First-principles data

Formula & Symmetry & System & observed & Method & Theoretical band gap [eV] \\
\hline
HfSnSe4 & Pmc21, #26 & - & - & r2SCAN+rVV10 & 0.0 \\
AuInO2 & Cmcm & - & - & HSE06 & 0.9 \\
Ti15Sn4WO40 & P1, #1 & start: r²SCAN & - & GW (G0W0@r2SCAN) & 1.2 \\
AlIr2O6 & P42/mnm, #136 & - & - & r2SCAN & 0.0 \\
Y2ThSiON4 & Fmm2, #42 & - & - & HSE06 & 2.7 \\
Ac2Zr2O7 & Imma, #74 & - & - & HSE06 & 5.2 \\
K2MgSiO4 & Pca21, #29 & - & - & r2SCAN & 4.9 \\
LuCu3O6 & C2/m, #12 & - & - & DD-r2SCANH with spin-orbit coupling & 1.0 \\
Sr2CaWO6 & P21/c & - & optical gap 3.6 eV (at room temperature, from the onset of optical absorption) & DD-r2SCANH with spin-orbit coupling & 5.7 \\
orthorhombic Ag2CrO4 & - & - & band gap 1.8 eV (295 K, optical absorption edge) & HSE06 & 2.5 \\
Mg2Zn2Te3Se & P-4m2, #115 & - & - & r2SCAN & 2.0 \\
Li9In2N5 & P-1, #2 & - & - & HSE06 & 2.3 \\
Ag2MgTe2 & P-3m1 & - & - & r2SCAN+rVV10 & 1.0 \\
VO2F & P21/c & - & - & r2SCAN+U+rVV10 & 2.1 \\
chalcopyrite AgAlS2 & - & - & band gap 3.19 eV (single crystal, 300 K, thermoreflectance) & QSGW & 4.2 \\
scheelite-type BaWO4 & I41/a, #88 & - & - & HSE06 & 6.3 \\
Mg4Ni3Ga2O10 & P-1, #2 & - & - & HSE06 & 4.6 \\
LiCu15Zn8Sn8OTe7Se24 & P1, #1 & - & - & HSEsol & 0.6 \\
Sc2PS & R-3m, #166 & - & - & r2SCAN & 0.0 \\
Sr4Ag7S8 & P3m1, #156 & - & - & r2SCAN & 0.0 \\
delafossite LuAgO2 & - & - & - & HSE06 & 3.5 \\
Ag8AuSc7(SeO4)16 & C2/m, #12 & - & - & HSE06 & 1.6 \\
NaLaHf2O6 & Pmn21, #31 & - & - & HSE06 & 5.7 \\
LiCa3CoO6 & R-3c, #167 & - & - & HSE06 & 1.8 \\